Computed values

- CuKP2S6 in P1: r2SCAN meta-GGA magnetic moment 0.00 μB per atom
- α-sodium aluminum dioxide in R-3m: r2SCAN meta-GGA density 3.63 g/cm³, energy above competing phases 28 meV/atom, cohesive energy 5.37 eV/atom; vs measured: density = 3.61 g/cm³ (α-NaFeO2 type, high-pressure form, synthesised at 110 kbar and 900 C)
- NiAs-type vanadium monophosphide in P63/mmc, u: 7.3, j: 0.96, double counting: fixed, kelvin: 600: PBEsol+DMFT at 600 K with U = 7.3 eV, J = 0.96 eV and a fixed double counting magnetic ions' share of the states at the poorer edge of the gap by DMFT, taken as 0 if there is no gap or a wide band sets it 0.0 %
- HgAs2 in P-3m1: r²SCAN+D4 volume 27.4 Å³ per atom
- ThPa8Co6 in R-3: r2SCAN meta-GGA shear modulus 24 GPa, Young's modulus 69 GPa
- yttrium chromate(V) in I41/amd: DFT (PBEsol) largest atomic moment 0.72 μB, magnetisation 0.15 T, size of the spin polarisation at Fermi level 100 %, lead of parallel spins over the best other order 12 meV per magnetic atom
- Rb3BiV2O8 in P-3m1: HSE06 hybrid DFT calculated least direct gap 4.64 eV
- TlKO2 in R-3m: r²SCAN+rVV10 calculated band gap 1.31 eV
- Cu2PO4F in Fddd: r²SCANh calculated least direct gap 2.72 eV, density 4.50 g/cm³
- MgMnO2(OH)2 in Fdd2: r2SCAN meta-GGA density 3.92 g/cm³, energy above competing phases 33 meV/atom, cohesive energy 4.54 eV/atom
- CuFe3O5 in C2/m: r²SCAN+rVV10 formation energy -1.47 eV per atom
- W4TaGe2Si in I4/mcm: r2SCAN meta-GGA density 15.00 g/cm³, cohesive energy 6.54 eV/atom, states at Fermi level 0.55 per eV per atom
- KCrMoF6 in I-4m2: r2SCAN meta-GGA largest atomic moment 3.09 μB, magnetisation 0.00 T, lead of parallel spins over the best other order -52.3 meV per magnetic atom
- CsOsP2O8 in P-3: r2SCAN meta-GGA largest atomic moment 1.33 μB, magnetisation 0.00 T, lead of parallel spins over the best other order -30 meV per magnetic atom
- GdLiCs2I6 in Fm-3m: DFT (PBE) calculated least direct gap 1.36 eV
- B2AsN in I-42d: HSE06 hybrid DFT calculated band gap 2.97 eV
- cubic potassium metaniobate: a Pourbaix diagram (r²SCAN, with tabulated energies of ions and oxides) largest share of its atoms other than O and H that dissolve or leave as gas at pH 1 from −0.7 to 0.7 V 50 %, volume of the solids with oxygen that it turns into where it is least stable at pH 1 from −0.7 to 0.7 V, over its own 0.0, largest driving force to decompose in water at pH 1 from −0.7 to 0.7 V 0.43 eV per atom
- CrFeO3 in R3c: r2SCAN meta-GGA largest atomic moment 3.72 μB, magnetisation 0.00 T, lead of parallel spins over the best other order -214 meV per magnetic atom
- sodium tetrahydroxoborate in C2: r²SCAN+rVV10 magnetic moment 0.00 μB per atom
- Ti2TaC2 in P63mc: r2SCAN meta-GGA (remark: the magnetic order is undecided) largest atomic moment 0.27 μB, magnetisation 0.15 T, size of the spin polarisation at Fermi level 50 %, lead of parallel spins over the best other order 1.9 meV per magnetic atom
- RhZnIO6 in P312: r2SCAN meta-GGA density 6.46 g/cm³, energy above competing phases 53 meV/atom, cohesive energy 3.56 eV/atom
- Fe2AgOF5 in Imm2: r²SCAN+U lead of the best altermagnetic order over the best other 37.0 meV per magnetic atom, mean altermagnetic splitting 0.015 eV, largest altermagnetic splitting 0.08 eV
- NpLuF8 in P422: r2SCAN meta-GGA (remark: the magnetic order is undecided) magnetic moment 0.20 μB per atom
- BeOs3LaB in P63/mmc: r2SCAN meta-GGA bulk modulus 222 GPa
- beryllium telluride in P63mc: r2SCAN meta-GGA density 5.01 g/cm³, energy above competing phases -463 meV/atom, cohesive energy 3.50 eV/atom; vs measured: BeTe (F-43m): cohesive energy = 661 kJ/mol (heats of formation); BeTe (zincblende, F-43m): density = 5.09 g/cm³ (calculated density)
- Mg3PN in Pm-3m: r²SCAN+rVV10 formation energy -0.91 eV per atom
- LaLiO2 in I41/amd: r²SCAN+rVV10 volume 15.8 Å³ per atom
- Na3NbO4 in P2/c: DFT (PBE) volume 12.5 Å³ per atom; vs measured: Na3NbO4 (C2/m): volume = 12.16 Å³/atom (20 K, diffraction)
- thallium metaperiodate in I41/a: HSE06 hybrid DFT calculated band gap 3.76 eV
- SrMgAu in Pnma: DFT (PBE) shear modulus 16 GPa, Young's modulus 43 GPa
- Sc2CF2 in R-3m: r²SCAN+rVV10 volume 14.2 Å³ per atom
- HfThN3 in Cmce: r2SCAN meta-GGA magnetic moment 0.00 μB per atom